Calculated properties

| Crystal | Space group | System | Method | Remark | Result | measured |
|---|---|---|---|---|---|---|
| Ba3SSe2 | P-3m1 | - | DFT-PBEsol | - | elastic modulus C$_{13}$ 31.48 GPa; elastic modulus C$_{33}$ 63.95 GPa; elastic modulus C$_{44}$ 32.84 GPa; polycrystalline Poisson's ratio ν (Hill average) 0.263; polycrystalline longitudinal elastic wave velocity v$_{l}$ 3.893 km/s; transverse sound velocity v$_{t}$ of the polycrystalline aggregate 2.207 km/s | - |
| RbScO$_{2}$ | P6$_{3}$/mmc, #194 | at 1.5 GPa | BEEF-vdW | without LO-TO splitting | ω$_{max}$(Γ) 575 cm⁻¹ | - |
| VNi5 | C2/m | - | MEAM (force field) | - | Hill-averaged shear modulus G$_{H}$ 108.7 GPa; Young's modulus (Voigt–Reuss–Hill average) 274.6 GPa; polycrystalline Poisson's ratio ν (Hill average) 0.263; polycrystalline longitudinal elastic wave velocity v$_{l}$ 6.432 km/s; transverse sound velocity v$_{t}$ of the polycrystalline aggregate 3.649 km/s; Debye temperature from elastic wave velocities 532.5 K | - |
| Zr$_{3}$TiN | Pm$\bar{3}$m, #221 | - | TM | - | ΔH$_{f}$ -0.76 eV per atom | - |
| Ti4NiAu | P4/mmm | - | vdW-DF3-opt2 | - | density of states within about 0.2 eV of the Fermi energy 0.688 states/eV per atom | - |
| EuOH | R$\bar{3}$m, #166 | (0001) biaxial strain, ε = -3% | DFT (r2SCAN) | - | V/N 13.0 Å^3/atom | - |
| V$_{3}$S$_{2}$Se$_{4}$ | P$\bar{3}$m1, #164 | - | rVV10 | - | V/N 19.9 Å^3/atom | - |
| Li2ZnCl4 | P-42m | - | SG4 | - | maximum zone-centre vibrational frequency of the computational cell 361.4 cm⁻¹ | - |
| Fr$_{2}$CuAgSO$_{3}$ | Cm, #8 | - | DFT-PBEsol | doubtful | static k value 8.0 | - |
| In$_{3}$AlAs$_{2}$Sb$_{2}$ | Pmm2, #25 | +3% [010] uniaxial strain | GAM | without LO-TO splitting | ω$_{max}$(Γ) 292 cm⁻¹ | - |
| HfCoGa$_{5}$ | P4/mmm, #123 | - | r2SCAN+rVV10 | - | V/N 15.5 Å^3/atom | - |
| TaPt | P4/mmm, #123 | - | EAM (force field) | doubtful: it relaxed to a cell whose proportions differ from the given one's by over 8% | V/N 16.6 Å^3/atom | - |
| Al$_{2}$TeSe$_{4}$ | I4/m, #87 | (001) biaxial strain, ε = -1% | DFT-PBEsol | - | ΔE vs. the undeformed cell 0.859 meV per atom; average of the two in-plane principal stresses (tension taken as positive) -0.491 GPa | - |
| LaZn$_{4}$Pd | F$\bar{4}$3m, #216 | - | PET-MAD-S 1.6 (machine-learned potential) | without LO-TO splitting | ω$_{max}$(Γ) 245 cm⁻¹ | - |
| SrCO3 | R3m | - | MACE-MPA-0 (machine-learned potential) | - | elastic modulus C$_{44}$ 18.02 GPa; polycrystalline Poisson's ratio ν (Hill average) 0.286; polycrystalline longitudinal elastic wave velocity v$_{l}$ 4.923 km/s; transverse sound velocity v$_{t}$ of the polycrystalline aggregate 2.694 km/s; Debye temperature from elastic wave velocities 374.0 K | SrCO3 (Pnma): longitudinal speed of sound = 5.3 km/s (isotropic average from Brillouin elastic constants), transverse speed of sound = 2.8 km/s (isotropic average from Brillouin elastic constants) |
| ZrAuAl | F-43m | - | DFT (LDA) | - | polycrystalline Poisson's ratio ν (Hill average) 0.306; polycrystalline longitudinal elastic wave velocity v$_{l}$ 4.982 km/s; transverse sound velocity v$_{t}$ of the polycrystalline aggregate 2.633 km/s; Debye temperature from elastic wave velocities 323.2 K | - |
| LaZnSi | P6$_{3}$/mmc, #194 | - | DFT-PBEsol | - | B$_{0}$ 84 GPa | - |
| V$_{2}$CSn MAX phase | - | - | PET-OMat-S (machine-learned potential) | - | B$_{0}$ 137 GPa | - |
| MgMnSi | P4/nmm, #129 | - | hybrid DFT (HSE06) | - | magnetization M 1.35 μB/atom | - |
| rock-salt SnAs | Fm-3m | at 4 GPa | PET-OMAD-S (machine-learned potential) | - | polycrystalline longitudinal elastic wave velocity v$_{l}$ 4.230 km/s; transverse sound velocity v$_{t}$ of the polycrystalline aggregate 2.109 km/s; Debye temperature from elastic wave velocities 251.0 K | SnAs (Fm-3m) at ambient pressure: Debye temperature = 204 K (single crystal, calorimetric, T^3 term of low-temperature specific heat) |
| SrPbAlTaO$_{6}$ | F$\bar{4}$3m, #216 | - | MACE-MPA-0 (machine-learned potential) | doubtful: the cell and its end members may not have kept one structure | energy of mixing ΔE$_{mix}$ (reference states: Sr$_{2}$AlTaO$_{6}$ and Pb$_{2}$AlTaO$_{6}$, both in space group Fm$\bar{3}$m) -4.902 meV per atom | - |
| Y2Sc2CAs2 | I4/mmm | - | DFT-PBEsol | without LO-TO splitting | ω$_{max}$(Γ) 587 cm⁻¹ | - |
| SrAu5 | P6/mmm | on the lattice of SrPt5 | DFT (r2SCAN) | doubtful | ab-plane electron-phonon resistivity at 300 K 44.97 uOhm cm; phonon-limited resistivity along the c axis at 300 K 11.77 uOhm cm; e-ph coupling constant 0.851; electronic mean free path at T = 300 K 6.499 nm | - |
| corundum-type gallium oxide | - | (10$\bar{1}$0) biaxial strain, ε = +2% | DFT (r2SCAN) | - | V/N 10.0 Å^3/atom | unstrained Ga2O3 (C2/m): volume = 10.44 Å³/atom (273 K, diffraction) |
| digallium pentatelluride | I4/m, #87 | +2.25% [100] uniaxial strain | hybrid DFT (HSE06) | - | c lattice constant 6.900 Å; volumetric mass density 5.517 g/cm3; nearest-neighbor distance averaged over all atoms 2.700 Å; minimum first-shell distance around Ga 2.647 Å; distance from gallium to the furthest atom in its first coordination sphere 2.650 Å; average lateral strain 0.117 % | unstrained Ga2Te5 (I4/m): a = 7.913, c = 6.848 Å (X-ray diffraction); unstrained Ga2Te5 (tetragonal, I4/m): density = 5.85 g/cm³ (single crystal, directly measured density) |
| BaCaCdP$_{2}$ | Cmc2$_{1}$, #36 | - | DFT-PBEsol | - | directionally averaged hole effective mass (harmonic mean) 0.429 m_0; Hill-averaged shear modulus G$_{H}$ 32.11 GPa; Young's modulus (Voigt–Reuss–Hill average) 79.45 GPa; polycrystalline Poisson's ratio ν (Hill average) 0.237; polycrystalline longitudinal elastic wave velocity v$_{l}$ 4.517 km/s | - |
| Rb$_{3}$InH$_{6}$ | Fm$\bar{3}$m, #225 | - | DFT-PBEsol | - | V/N 18.8 Å^3/atom | - |
| Co$_{3}$AlNi$_{2}$ | P3m1, #156 | - | PET-OMat-S (machine-learned potential) | - | elastic modulus C$_{44}$ 78.42 GPa; polycrystalline Poisson's ratio ν (Hill average) 0.282; polycrystalline longitudinal elastic wave velocity v$_{l}$ 5.986 km/s; transverse sound velocity v$_{t}$ of the polycrystalline aggregate 3.297 km/s; Debye temperature from elastic wave velocities 487.9 K | - |
| Ba2ZrTiN4 | P4mm | +2.4% biaxial strain in the (001) plane, other dimensions held | LAK | - | ΔE vs. the undeformed cell 16.88 meV per atom; average of the two in-plane principal stresses (tension taken as positive) 6.215 GPa | - |
| Cd$_{4}$HgS$_{4}$Te | Imm2, #44 | - | DFT-PBEsol | - | ΔH$_{f}$ -0.48 eV per atom | - |
| ZrNbGe$_{2}$Sb$_{2}$ | P4mm, #99 | - | MS-PBEl | - | density of states within about 0.2 eV of the Fermi energy 0.288 states/eV per atom | - |
| Sn3Pb2Si3 | P3m1 | +1% biaxial strain in the (10-10) plane, other dimensions held | PET-MAD-S 1.6+D3(BJ) (machine-learned potential) | without LO-TO splitting | ω$_{max}$(Γ) 324 cm⁻¹ | - |